Simulation summary

[r²SCAN] TaCoNiTi (F-43m): DOS near EF (about ±0.2 eV) = 0.838 states/eV per atom, average vF = 2.070 10⁵ m/s, spin polarization P close to the Fermi level = -16.89 %, Hill Young's modulus EH = 200.4 GPa, maximum spin magnetic moment on a single atom = 1.678 Bohr magnetons, νH = 0.320
[r²SCAN] Na₂O₄ScTi (P2/m) (remark: doubtful: the cells may be in different spin or electronic states, so their differences needn't come from the stated change): DOS near EF (about ±0.2 eV) = 0.252 states/eV per atom
[HSE] AlGeSb (P-3m1): DOS near EF (about ±0.2 eV) = 0.049 states/eV per atom
[r²SCAN] Ni₈W (I4/mmm), ε_[100] = +1.2%, uniaxial: DOS near EF (about ±0.2 eV) = 1.173 states/eV per atom, E_strained − E_unstrained = 1.295 meV atom⁻¹, uniaxial stress (+ tensile, − compressive) = 3.020 GPa
[r²SCAN] L12 AgPt₃ (Pm-3m), ε_[111] = +1.5%, uniaxial: DOS near EF (about ±0.2 eV) = 0.894 states/eV per atom, average vF = 4.260 10⁵ m/s, E_strained − E_unstrained = 2.293 meV atom⁻¹, uniaxial stress (+ tensile, − compressive) = 3.129 GPa
[BEEF-vdW] Fe₂Sc₂Ta (Cmmm): DOS near EF (about ±0.2 eV) = 0.649 states/eV per atom
[SCAN+rVV10] InPSn (I4mm): DOS near EF (about ±0.2 eV) = 0.446 states/eV per atom, average vF = 9.556 10⁵ m/s
[GGA-PBEsol] Mn₃Se₆V (R-3), biaxially strained by +0.8% in the (0001) plane: DOS near EF (about ±0.2 eV) = 0.716 states/eV per atom, spin polarization P close to the Fermi level = -3.76 %, maximum spin magnetic moment on a single atom = 2.914 Bohr magnetons, E_strained − E_unstrained = 0.662 meV atom⁻¹, ⟨σ∥⟩ (tension positive) = 0.759 GPa
[MS-B86bl] DyAuPb (F-43m): DOS near EF (about ±0.2 eV) = 2.660 states/eV per atom, average vF = 0.592 10⁵ m/s, spin polarization P close to the Fermi level = -91.59 %, maximum spin magnetic moment on a single atom = 4.593 Bohr magnetons
[r²SCAN] AlTa₅ (C2/m): DOS near EF (about ±0.2 eV) = 0.731 states/eV per atom
[revTPSS] CeOPPt (P4/nmm): DOS near EF (about ±0.2 eV) = 1.294 states/eV per atom
[r²SCAN] Al₃Bi₃InP (Pmm2), lattice parameters set to InGa₃PBi₃ values: DOS near EF (about ±0.2 eV) = 0.023 states/eV per atom
[GGA-PBEsol] MgHg3S2Se2 (R3m): DOS near EF (about ±0.2 eV) = 0.414 states/eV per atom
[r2SCAN+rVV10] cubic perovskite CuLaO₃: DOS near EF (about ±0.2 eV) = 0.218 states/eV per atom
[GGA-PBEsol] Mg4Au3In (P4/mmm): DOS near EF (about ±0.2 eV) = 0.301 states/eV per atom
[r2SCAN+rVV10] NiSi₄TiW₂ (Pm), ε_[010] = -1.2%, uniaxial: DOS near EF (about ±0.2 eV) = 0.602 states/eV per atom, E_strained − E_unstrained = 0.369 meV atom⁻¹, uniaxial stress (+ tensile, − compressive) = -0.727 GPa
[r²SCAN] AuGaSrZn₂ (I4mm): DOS near EF (about ±0.2 eV) = 0.450 states/eV per atom
[HSEsol] Pt₃Te₂ (R32): DOS near EF (about ±0.2 eV) = 0.255 states/eV per atom
[BLYP] BC₃Hf₄ (Pm-3m), +2.4% strain along the [111] axis, no transverse cell relaxation: DOS near EF (about ±0.2 eV) = 0.282 states/eV per atom, E_strained − E_unstrained = 9.024 meV atom⁻¹, uniaxial stress (+ tensile, − compressive) = 9.017 GPa
[r2SCAN+D3(BJ)+SOC] AlLu₄Mg₃ (P4/mmm), biaxially strained by +2.4% in the (001) plane: DOS near EF (about ±0.2 eV) = 0.740 states/eV per atom, E_strained − E_unstrained = 5.803 meV atom⁻¹, ⟨σ∥⟩ (tension positive) = 1.655 GPa
[r²SCAN] Hf3AuN (Pm-3m): DOS near EF (about ±0.2 eV) = 0.491 states/eV per atom
[TASK] barium iron molybdate (P4/mmm): DOS near EF (about ±0.2 eV) = 0.298 states/eV per atom, spin polarization P close to the Fermi level = 6.28 %, maximum spin magnetic moment on a single atom = 4.136 Bohr magnetons; vs observed: Ba2FeMoO6 (Fm-3m): ordered moment = 4.1 μB (for Fe, 10 K, neutron powder diffraction)
[v2-sregTM] CNTiZr (R3m), ε_[1-100] = -2.4%, uniaxial: DOS near EF (about ±0.2 eV) = 0.302 states/eV per atom, average vF = 6.609 10⁵ m/s
[GGA-PBEsol] Co₄Pd₃ (I4/mmm): DOS near EF (about ±0.2 eV) = 0.936 states/eV per atom, spin polarization P close to the Fermi level = -61.72 %, maximum spin magnetic moment on a single atom = 1.801 Bohr magnetons